First-principles data

ordered Sr<sub>0.5</sub>Ca<sub>0.5</sub>TiO<sub>3</sub> (No. 121), shear strain of +4.5% between the [100] and [001] directions; B3LYP; calculated band gap 4.14 eV
Zn2Al5 (C2/m), -1.5% biaxial strain in the (001) plane; DFT (PBE); density of states within about 0.2 eV of the Fermi level 0.382 states/eV per atom; mean in-plane stress, positive in tension -1.540 GPa
Cd2ZnSe3 (I-4m2), -3% biaxial strain in the (001) plane; PBE0@PBE; calculated smallest direct gap 2.133 eV [experimental value: unstrained Cd2ZnSe3 (alloy, P63mc): band gap = 1.99 eV (295 K, photoluminescence)]
ordered In<sub>0.5</sub>Ga<sub>0.5</sub>N (No. 8), (010)-plane biaxial strain: -2.25%; MACE-MPA-0 (machine-learned potential); volume 13.4 Å³ per atom
Co<sub>2</sub>Pd (No. 164), (0001)-plane biaxial strain: -0.75%; DFT-LDA; strain normal to the (0001) plane 0.503 %
ZnSiN<sub>2</sub> (No. 160), (0001)-plane biaxial strain: -2.4%; DFT (PBEsol); volume 10.1 Å³ per atom
Te (No. 221), ε<sub>biax</sub> = +2% in the (001) plane, all other strains zero; DFT (PBE); calculated band gap 0.00 eV [experimental value: unstrained Te (trigonal): band gap = 0.32 eV (low (cryogenic) temperature)]
ordered BaZr<sub>0.5</sub>Ti<sub>0.5</sub>O<sub>3</sub> (No. 38), (100)-plane biaxial strain: -2%; rigid-ion Morse (force field) (remark: doubtful); lowest optical phonon at the zone centre (negative if imaginary) 108.3 cm⁻¹
InGa<sub>2</sub>N<sub>3</sub> (No. 186), (0001)-plane biaxial strain: -0.5%; HSE06@PBE; calculated band gap 1.49 eV
ordered SnS<sub>1.25</sub>Te<sub>0.75</sub> (No. 8); r2SCAN meta-GGA; density of states within about 0.4 eV of the Fermi level 0.204 states/eV per atom
ordered Mg<sub>0.5</sub>Zn<sub>0.5</sub>SiN<sub>2</sub> (No. 4); GLLB-SC; calculated smallest direct gap 5.815 eV
WO<sub>2</sub> (No. 160); rVV10; calculated band gap 0.95 eV